Simulation summary

Compound & Space group & System & Functional & Remark & Result & measured \\
\hline
RuO2 & Pa-3 & at 6 GPa & PBEsol & - & calculated band gap 0.00 eV & RuO2 (rutile, P42/mnm) at ambient pressure: band gap = 0 eV (metallic, no gap) \\
iron & No. 225 & - & SCAN & doubtful & volume 9.8 Å³/atom & Fe (Im-3m): volume = 11.73 Å³/atom (diffraction) \\
WMo3S6Se2 & No. 6 & uniaxial strain ε = -0.5% along [010] & PBE+D3(BJ) & - & hole mass (harmonic mean over directions) 0.767 m_e; energy relative to the unstrained cell 0.353 meV/atom; uniaxial stress, positive in tension -1.077 GPa & - \\
SrCu2B2O6 & No. 140 & - & PBE & not the ground state & formation energy -1.87 eV/atom & - \\